Calculated properties

When Se2W (P63/mmc) is measured, the band gap is 1.2 eV (2H, bulk, indirect). 2H-Se2W was studied in rev-vdW-DF2, where its calculated maximum gap around the Fermi energy equals 0.939 eV and its calculated HOMO-LUMO energy gap ΔE_HL equals 0.939 eV.
NaCuMnSe2 (space group Cm) was studied in DFT (r2SCAN), where its calculated maximum gap around the Fermi energy equals 1.099 eV and its calculated HOMO-LUMO energy gap ΔE_HL equals 1.099 eV.
A neutral Ga antisite on the Al site (Ga_Al) (site 4 of 5) in trigonal Al5As4GaP2 (space group P3m1) (periodic cell with 48 atoms) was studied in HLE16, where its calculated maximum gap around the Fermi energy equals 2.029 eV and its calculated HOMO-LUMO energy gap ΔE_HL equals 2.029 eV.
C-site Br (Br_C) in cubic C3Sc4 (space group I-43d) (1-in-12 replacement) was studied in DFT (r2SCAN) (remark: doubtful: the moment doesn't fit the electron count, so bands are partly filled on this k-mesh), where its calculated maximum gap around the Fermi energy equals 0.233 eV and its calculated HOMO-LUMO energy gap ΔE_HL equals 0.000 eV.
triclinic Al6AsPSb4 (space group P1) was studied in DFT (PBEsol), where its calculated maximum gap around the Fermi energy equals 0.781 eV and its calculated HOMO-LUMO energy gap ΔE_HL equals 0.781 eV.
Within AM05, Cd-site In (In_Cd) in trigonal BiBr6CdCs (space group P312) (1-in-6 replacement) is found to have a calculated maximum gap around the Fermi energy of 1.891 eV and a calculated HOMO-LUMO energy gap ΔE_HL of 0.256 eV.
Within DFT-LDA, triclinic BrCl3Sb (space group P1) is found to have a calculated maximum gap around the Fermi energy of 1.859 eV and a calculated HOMO-LUMO energy gap ΔE_HL of 1.243 eV.
A neutral I antisite on the Cl site (I_Cl) in orthorhombic Cl2I2Nb (space group Immm) (periodic cell with 40 atoms) was studied in GW (G0W0@r2SCAN), where its calculated maximum gap around the Fermi energy equals 1.914 eV and its calculated HOMO-LUMO energy gap ΔE_HL equals 1.914 eV.
Ga-site Pb (Pb_Ga) (site 1 of 3) in monoclinic Al4AsGa3P6 (space group Cm) (1-in-9 replacement) was studied in r2SCAN+rVV10, where its calculated maximum gap around the Fermi energy equals 1.383 eV and its calculated HOMO-LUMO energy gap ΔE_HL equals 0.000 eV.
Ca-site Sn (Sn_Ca) in monoclinic Al2CaO4 (space group P2_1/m) (1-in-4 replacement) was studied in DD-RSH-CAM, where its calculated maximum gap around the Fermi energy equals 5.850 eV and its calculated HOMO-LUMO energy gap ΔE_HL equals 5.850 eV.
Within DFT (r2SCAN), Cu8Zn4Sn4SeS15 (space group Cm) (remark: doubtful) is found to have a calculated maximum gap around the Fermi energy of 0.640 eV.
Sn-site Ge (Ge_Sn) (site 1 of 2) in tetragonal Si5Sn3 (space group I-42m) (1-in-15 replacement) was studied in hybrid DFT (HSE06), where its calculated maximum gap around the Fermi energy equals 1.052 eV and its calculated HOMO-LUMO energy gap ΔE_HL equals 1.052 eV.
Measurements on undoped MgO3Si (enstatite, Pbca) find a band gap of 8.8 eV (300 K, normal-incidence specular reflectance). Si-site As (As_Si) in high-pressure clinoenstatite (MgO3Si) (space group C2/c) (1-in-8 replacement) was studied in HSE12 (remark: doubtful), where its calculated maximum gap around the Fermi energy equals 2.583 eV.
Within hybrid DFT (HSE06), a neutral missing Ge atom (v_Ge) in tetragonal Cs2GeI4 (space group I4/mmm) (periodic cell with 35 atoms) (remark: doubtful: the run may have ended in a false, metastable or unconverged electronic or spin state) is found to have a calculated maximum gap around the Fermi energy of 2.232 eV, a total magnetic moment per cell of 2 μB and a largest on-site spin moment of 0.157 μB.
Within hybrid DFT (HSE06), a neutral N antisite on the P site (N_P) in tetragonal Al3Ga3N4P2 (space group P-4m2) (periodic cell with 48 atoms) is found to have a calculated maximum gap around the Fermi energy of 0.904 eV and a calculated HOMO-LUMO energy gap ΔE_HL of 0.904 eV.
Al-site Zn (Zn_Al) (next to 1 C and 3 N) in rhombohedral Al6C3N2 (space group R-3m) (1-in-24 replacement) was studied in hybrid DFT (HSE06), where its calculated maximum gap around the Fermi energy equals 0.785 eV.
Within DD-RSH-CAM, a neutral S vacancy (next to 2 Mg and 2 Zn) in MgZn2S3 (space group P31m) (36-atom cell) is found to have a calculated maximum gap around the Fermi energy of 3.931 eV and a calculated HOMO-LUMO energy gap ΔE_HL of 3.931 eV.
Experiment gives Mg0.25Zn0.75O (alloy, wurtzite, P63mc) a band gap of 3.8 eV (film, 300 K, optical absorption). Within hybrid DFT (HSE06), a neutral missing O atom (v_O) (site 1 of 2) in orthorhombic MgO4Zn3 (space group Cmcm) (periodic cell with 32 atoms) is found to have a calculated maximum gap around the Fermi energy of 3.040 eV and a calculated HOMO-LUMO energy gap ΔE_HL of 3.040 eV.
CaZnPH (space group P63mc) was studied in hybrid DFT (HSE06), where its calculated maximum gap around the Fermi energy equals 1.642 eV and its calculated HOMO-LUMO energy gap ΔE_HL equals 1.642 eV.
orthorhombic Ag3PSe4 (space group Pmn2_1) was studied in LAK, where its calculated maximum gap around the Fermi energy equals 1.159 eV and its calculated HOMO-LUMO energy gap ΔE_HL equals 1.159 eV.
A neutral Bi vacancy in a sheet of Bi2In3SbTe9 (30-atom cell) was studied in hybrid DFT (HSE06), where its calculated maximum gap around the Fermi energy equals 0.386 eV and its calculated HOMO-LUMO energy gap ΔE_HL equals 0.000 eV.
Measurements on undoped Ba2ZrTiO6 (alloy, Pm-3m) find a band gap of 3.3 eV (diffuse reflectance). Within DSH+SOC, a neutral Ba-on-Ti antisite in Ba2ZrTiO6 (space group Fm-3m) (40-atom cell) is found to have a calculated maximum gap around the Fermi energy of 4.958 eV and a calculated HOMO-LUMO energy gap ΔE_HL of 4.958 eV.
In experiments on undoped O2Sn (P42/mnm), the band gap is 3.6 eV (bulk). Within DSH, Sn-site Cd (Cd_Sn) in rutile O2Sn (space group P4_2/mnm) (1-in-8 replacement) (remark: doubtful: the moment doesn't fit the electron count, so bands are partly filled on this k-mesh) is found to have a calculated maximum gap around the Fermi energy of 1.887 eV, a calculated HOMO-LUMO energy gap ΔE_HL of 0.000 eV, a total magnetic moment per cell of 1 μB and a largest on-site spin moment of 0.249 μB.
Sc-site Pb (Pb_Sc) in thortveitite-type Ge2O7Sc2 (doped with 12.5% lead) was studied in hybrid DFT (HSE06), where its calculated maximum gap around the Fermi energy equals 3.332 eV, its calculated HOMO-LUMO energy gap ΔE_HL equals 1.136 eV, its total magnetic moment per cell equals 1 μB and its largest on-site spin moment equals 0.217 μB.